Computed values

RbMgCrBr6 (P312, No. 149), (11-20) face, 13.3 Å film by HSE06 -> mean nearest-neighbour distance 2.591 Å, film thickness (nucleus to nucleus) 13.41 Å, shortest interatomic distance 2.365 Å
TaVO5 (P4/nmm), Ti substituting for V, 1 in 4 by r2SCAN -> total magnetic moment per cell 0.934 μB, largest atomic spin magnetic moment 0.090 μB
MoRh2Al (P4/mmm, No. 123) by PBEsol -> density of states within about 0.4 eV of the Fermi energy 0.453 states/eV per atom
Mn2Fe5Ni7 (P4/mmm), Co substituting for Ni (site 1 of 4), 14.3% Co by PBEsol -> lattice constant a 2.450 Å, cell parameter along the c axis 24.74 Å, ⟨dNN⟩ (dopant site, 12-fold coordination) 2.436 Å, ΔV/V (per-atom volumes) -0.693 %
Na4CdAs2 (R-3m, No. 166), neutral Na monovacancy (9-fold site), 28-atom cell by LDA (remark: doubtful) -> total magnetic moment per cell 0.229 μB, largest atomic spin magnetic moment 0.024 μB
Mg2Al2S3Te2 (P-3m1, No. 164), 2D slab, 1 layer by r2SCAN+D3(BJ) -> ionisation energy 5.54 eV
SnAu (Pm-3m), (110) surface, 7.4 Å film by LDA -> E_vac − EF 4.68 eV
CoCu5Al4 (C2/m, No. 12) by PET-OMat-S (machine-learned potential) -> ΔHf -0.15 eV/atom
Y6Ga2Al (P-62m, No. 189), neutral Y monovacancy (12-fold site), 27-atom cell, from the pure elements by r2SCAN+SOC (remark: doubtful: it includes the strain energy of another functional's geometry) -> ΔEf 1.64 eV
Ca4Ag2ZnGa (R-3m), Li substituting for Ag, 1 in 8 by MACE-MPA-0 (machine-learned potential) -> substitutional energy 0.50 eV
ScZrPtPd (F-43m, No. 216) by r2SCAN -> ΔHf -0.98 eV/atom
CoPt2Cu2 (R-3m, No. 166) by PBEsol -> ΔHf -0.05 eV/atom
Li2NiO2, slab model of the (0001) surface, about 10 Å thick, with Ag for the outermost Li by AM05 -> density of states within about 0.2 eV of the Fermi energy 0.596 states/eV per atom, near-EF spin polarization 45.63 %, largest atomic spin magnetic moment 1.179 μB
Fe3Pt2Pd2Ni3 (P4mm, No. 99), Ag substituting for Pt (next to 8 Ni and 4 Pt), 25% Ag by LDA -> density of states within about 0.4 eV of the Fermi energy 1.154 states/eV per atom, near-EF spin polarization -41.50 %, total magnetic moment per cell 22.34 μB, largest atomic spin magnetic moment 2.818 μB
wurtzite BeO (P63mc), Ag substituting for Be, 1 in 18 by revTPSS -> total magnetic moment per cell 1 μB, largest atomic spin magnetic moment 0.360 μB
LaPd6Si4 (P-6m2, No. 187), Bi substituting for Si (9-fold site), 1 in 12 by HSE06 -> density of states within about 0.4 eV of the Fermi energy 0.373 states/eV per atom
RbMgRhCl6 (P312, No. 149), (11-20) face, 9.4 Å film by HSE06 -> electron affinity 5.21 eV
InCuGa2O4 (C2/m, No. 12) by r2SCAN -> lattice constant a 25.33 Å, length of lattice vector b 2.957 Å, cell parameter along the c axis 5.164 Å
MgCd2SSe2 (Cmc21, No. 36), (010) face, 10.9 Å film by PBEsol -> electron affinity 4.26 eV
NiCu2Sn4 (C2/m, No. 12), (010) face, 6.2 Å film by PBEsol -> density of states within about 0.2 eV of the Fermi energy 0.513 states/eV per atom
GdAlO3 perovskite (Pnma), (100) surface, 5.3 Å film by HSE12s -> computed band gap Eg 4.68 eV; vs lab value: bulk GdAlO3 (Pnma): optical gap 7.08 eV (host exciton energy)
CN (Pnnm, No. 58), (010) face, 10.6 Å film by HSE06 (remark: doubtful) -> E_vac − EF 4.25 eV
orthorhombic calcium zirconate by HSE06 -> computed widest DOS gap near the Fermi level EF 5.694 eV, computed E_LUMO − E_HOMO 5.694 eV
Ca3Ag4Al7 (P-1) by r2SCAN -> lattice constant a 4.385 Å, length of lattice vector b 8.310 Å, cell parameter along the c axis 8.613 Å
Ti6AuAs2 (P-62m, No. 189) by PBEsol -> density of states within about 0.2 eV of the Fermi energy 0.703 states/eV per atom, Voigt–Reuss–Hill shear modulus 74.05 GPa, Hill-averaged Young's modulus 190.5 GPa, second-order elastic constant C11 254.0 GPa, second-order elastic constant C12 111.3 GPa, second-order elastic constant C13 104.0 GPa
La3InGe (Fmmm) by HSE03 -> computed band gap Eg 0.00 eV
MgHN (Ama2, No. 40), C substituting for N, 1 in 16 by HSE06 -> computed E_LUMO − E_HOMO 1.994 eV, total magnetic moment per cell 1 μB, largest atomic spin magnetic moment 0.362 μB
HfRh2Zn (P4/mmm, No. 123), neutral Hf monovacancy, 32-atom cell by r2SCAN -> average nearest-neighbor outward relaxation at the defect site -0.033 Å, maximum atomic displacement in the host lattice 0.072 Å
Ba2LaCo2TaO8 (P4/mmm, No. 123) by r2SCAN -> density of states within about 0.4 eV of the Fermi energy 0.127 states/eV per atom, near-EF spin polarization -36.98 %, largest atomic spin magnetic moment 2.409 μB
thulium (Tm), slab model of the (001) surface, about 8 Å thick by r2SCAN (remark: doubtful: the cell isn't fully relaxed) -> magnetic moment per atom 1.52 Bohr magnetons per atom
δ′-niobium nitride (P63/mmc, No. 194), Rh substituting for Nb, 1 in 18 by PBEsol -> substitutional energy 3.83 eV
YS2 (C2/m), (010) surface, 6.4 Å film by HISS+SOC -> computed minimum direct band gap 3.074 eV